Calculated properties

crystal  symmetry  system  functional  remark  result  observed
AgTaTe3  Cmcm  -  PBEsol  -  elastic Debye temperature θD 211.1 K  -
AlAs4Ga2In  Pmm2, no. 25  (100)-plane biaxial strain: +0.8%  r²SCAN  -  calculated Eg 0.84 eV  -
SrTiF6  R-3m  -  r²SCAN  -  E_form -3.93 eV per atom  -
B2FeInO6  R-3, no. 148  ε_[11-20] = -1%, uniaxial  TASK  not the ground state  net magnetization 0.50 μ_B/atom  -
AgO5PZr  C2/c, no. 15  -  r2SCAN+D3(BJ)  -  calculated minimum direct band gap 3.445 eV  -
Hf2S2Se4Zr  C2/m, no. 12  -  r2SCAN+D3(BJ)  -  hole effective mass (harmonic mean over directions) 0.402 m0  -
γ′-AlNi3  Pm-3m, no. 221  -  AM05  -  mean density of states in a window of roughly ±0.2 eV centred on EF 0.968 states/eV per atom; average Fermi velocity 2.303 10⁵ m/s; electron spin polarization in an energy window around EF -33.00 %; highest spin moment of any atom 0.225 μ_B  ordered moment = 0.075 μB (cubic Cu3Au type (L1_2), for Ni, magnetisation)
Al2Pd  Fm-3m, no. 225  sheared by +2.25% between the [110] and [001] axes  TM  -  mean density of states in a window of roughly ±0.2 eV centred on EF 0.386 states/eV per atom; average Fermi velocity 10.48 10⁵ m/s; total energy per atom referenced to zero strain 0.585 meV atom⁻¹; τ_shear 0.706 GPa  -
AuLa3S6  P-1, no. 2  (001)-plane biaxial strain: -1.2%  PET-OMat-S (machine-learned potential)  -  mean atomic volume 25.9 Å^3/atom  -
AgSSb  Pmn2_1, no. 31  -  LDA  -  mean density of states in a window of roughly ±0.2 eV centred on EF 0.329 states/eV per atom  -
MgS3Se3Zn5  P3m1, no. 156  (0001)-plane biaxial strain: +1.2%  PBEsol  -  mean atomic volume 21.7 Å^3/atom  -
monoclinic WO3  P21/c  -3% uniaxial strain along [100]  B3LYP  doubtful  calculated Eg 3.36 eV  unstrained WO3 (P21/c): band gap = 2.6 eV (bulk)
CdMg5S2Se2Te2  P1, no. 1  with the lattice vectors of Mg5ZnS2Se2Te2  PBEsol  -  lowest zone-center optical phonon frequency (negative if imaginary) 38.95 cm^-1  -
Mn2NiPt9  P-3m1  +0.8% biaxial strain in the (0001) plane  PBEsol+DMFT  -  largest paramagnetic-state d-shell local moment at long times 3.916 μ_B; largest instantaneous d-shell magnetic moment 4.028 μ_B  -
Cu2Sr  P6/mmm, no. 191  with the lattice vectors of SrZn2  PBEsol  -  ρ0λ within the basal plane 13.48 10⁻¹⁶ Ω m²; product of resistivity and electron mean free path along the c direction 21.83 10⁻¹⁶ Ω m²  -
Al3CoRu2  Cmmm, no. 65  -  HSE06  -  elastic Debye temperature θD 603.8 K  -
CoRu2W  P4/mmm, no. 123  -  PBEsol  -  elastic Debye temperature θD 494.5 K  -
Cr3Si-type Mo3Sn  -  (110)-plane biaxial strain: +0.8%  PBEsol  -  mean atomic volume 16.4 Å^3/atom  -
In2O5Si  Cmcm, no. 63  -  HSE06  -  electron effective mass m* 0.30 m0  -
Y2CuZnAs2O2  P-4m2  -  r2SCAN+D3(BJ)  -  E_form -2.01 eV per atom  -
Ga  Cmcm, no. 63  P = 12 GPa  LDA  doubtful  average Fermi velocity 15.27 10⁵ m/s  -
AsGaInN  Pmn2_1, no. 31  -  r2SCAN+rVV10  -  calculated Eg 0.00 eV  -
Ge2MgSe2Te  Immm, no. 71  -  evGW0@r2SCAN  -  calculated minimum direct band gap 1.240 eV  -
AlBaCuSi2  I-4m2, no. 119  uniaxial ε_[001] = +1.6%, ε⊥ = 0  N12-SX  -  mean density of states in a window of roughly ±0.2 eV centred on EF 0.150 states/eV per atom  -
Zr3TiPb2O4  Amm2  -  r2SCAN+rVV10  -  E_form -2.27 eV per atom  -
scheelite-type O4ScV  I4_1/a, no. 88  (110)-plane biaxial strain: +2%  TASK  -  calculated minimum direct band gap 2.944 eV  unstrained O4ScV (I41/amd): optical gap = 3.49 eV (77 K, lowest band of the luminescence excitation spectrum)
GeSi  P-6m2, no. 187  -  PBEsol  -  E_form 0.02 eV per atom  -
BaGeHIn  P3m1, no. 156  -  SevenNet-0 (machine-learned potential)  -  E_form -0.46 eV per atom  -
Ag3NbS2SeTe  Cm, no. 8  (001)-plane biaxial strain: +2%  PBEsol  -  mean atomic volume 28.4 Å^3/atom  -
Ir2Ti3W  P4/mmm, no. 123  -  MACE-MPA-0 (machine-learned potential)  doubtful: the cell is unstable against strain in DFT  elastic constant C44 83.18 GPa; Hill-averaged Poisson ratio 0.357; vL (polycrystal) 4.762 km s⁻¹; transverse sound velocity vt of the polycrystalline aggregate 2.245 km s⁻¹; elastic Debye temperature θD 303.1 K  -
BIr  Cmcm, no. 63  -  PBEsol  -  mean density of states in a window of roughly ±0.2 eV centred on EF 0.196 states/eV per atom; average Fermi velocity 5.920 10⁵ m/s; direction-averaged ωp 4.389 eV; orientation-averaged ρλ product 16.55 10⁻¹⁶ Ω m²  -
Hf2MgPd3  P4/mmm, no. 123  -  PET-OMat-S (machine-learned potential)  without LO-TO splitting  top zone-centre optical mode 242 cm^-1  -